| Crystal | Space group | Case | Theory | Remark | Result | experiment |
|---|---|---|---|---|---|---|
| TaIrRh2 | P4/mmm | - | DFT (PBEsol) | - | crystallographic density Dx 16.72 g cm⁻³; average nearest-neighbor distance ⟨dNN⟩ 2.723 Å; length of lattice vector a 3.851 Å; lattice parameter c 3.878 Å; ⟨dNN⟩ (Rh site, 12-fold coordination) 2.729 Å | - |
| B3N2As | I-4m2 | ε_biax = +1.6% in the (001) plane, all other strains zero | DFT (PBE) | - | elastic strain energy 7.359 meV per atom; mean biaxial stress (tension positive) 8.889 GPa | - |
| MgGeN2 | R3m | - | DFT (PBE) | - | average volume per atom 12.4 Å3/atom | - |
| CsCl-type ScCu | - | - | r2SCAN meta-GGA | - | calculated band gap 0.00 eV | band gap = 0 eV (CsCl type, a metal, no gap) |
| Ta3AlC | Pm-3m | - | DFT (PBEsol) | without LO-TO splitting | highest-frequency Γ mode without LO–TO splitting 714 cm^-1 | - |
| MoSi2-type Hf2Cu | I4/mmm | - | r2SCAN meta-GGA | - | average volume per atom 18.5 Å3/atom | volume = 18.64 Å³/atom (diffraction) |
| TiTaNbAl5 | P4/mmm | - | r2SCAN meta-GGA | - | length of lattice vector a 3.945 Å; lattice parameter c 8.285 Å; crystallographic density Dx 5.881 g cm⁻³; average nearest-neighbor distance ⟨dNN⟩ 2.790 Å | - |
| BaPt2 | Fd-3m | - | DFT (PBEsol) | - | Poisson's ratio (Voigt–Reuss–Hill average) 0.325; polycrystalline longitudinal sound velocity 3.663 km s⁻¹; shear sound speed (polycrystalline) 1.865 km s⁻¹; Debye temperature from elastic wave velocities 227.4 K | - |
| wurtzite ZnSe | P63mc | - | DFT (PBE) | - | electron band mass 0.09 m₀ | ZnSe (zincblende, F-43m): electron mass = 0.14 m_e |
| hexagonal close-packed Ag | - | (0001) biaxial strain, ε = -0.5% | DFT (PBEsol) | - | lowest ω_opt(Γ) (< 0 if imaginary) 71.67 cm^-1; phonon-limited basal-plane resistivity at room temperature 1.979 μΩ-cm; phonon contribution to the c-axis resistivity at room temperature 1.880 μΩ-cm; electron-phonon coupling constant λ 0.143; 300 K electron mean free path 44.93 nm | unstrained Ag (Fm-3m): resistivity = 1.59 μΩ cm (bulk), electron–phonon coupling constant = 0.11 (tunnelling); unstrained Ag (fcc, Fm-3m): resistivity = 1.6 μΩ cm (293 K) |
| IrCu2Al3 | P4/mmm | - | PET-OMAD-S (machine-learned potential) | - | C44 97.91 GPa; Poisson's ratio (Voigt–Reuss–Hill average) 0.350 | - |
| rock salt CdO | - | under 2 GPa pressure | PET-OMAD-S (machine-learned potential) | - | average volume per atom 12.8 Å3/atom | CdO (Fm-3m) at ambient pressure: volume = 12.95 Å³/atom (diffraction) |
| SiGeO4 | I41md | - | RPBE | doubtful: it includes the strain energy of another functional's geometry | excess enthalpy over a mechanical mixture of P42/mnm GeO2 and P42/mnm SiO2 33.33 meV per atom | - |
| Ti3AlGe | Pm-3m | - | DFT (PBE) | - | E_f 0.26 eV per atom | - |
| Ruddlesden-Popper Sr2TiO4 | I4/mmm | at 4 GPa | DFT (PBE) | - | calculated smallest valence-to-conduction band gap at the same k-point 2.186 eV | - |
| rhombohedral Al4C3 | - | under 8 GPa pressure | PET-OMat-S (machine-learned potential) | - | direction-averaged lattice contribution to the thermal conductivity at room temperature 30.19 W/(m K); basal-plane (⊥ c) lattice thermal conductivity at room temperature 33.41 W/(m K); lattice thermal conductivity in the c direction at room temperature 23.75 W/(m K); isotopically pure lattice thermal conductivity κ_pure at room temperature, averaged over x, y and z 30.25 W/(m K) | - |